MnThSe3 (Cmcm): theory against experiment

Volume: calculated: r2SCAN meta-GGA 24.25 Å³/atom; r²SCAN+rVV10 23.77 Å³/atom | lab: 23.95 Å³/atom (diffraction)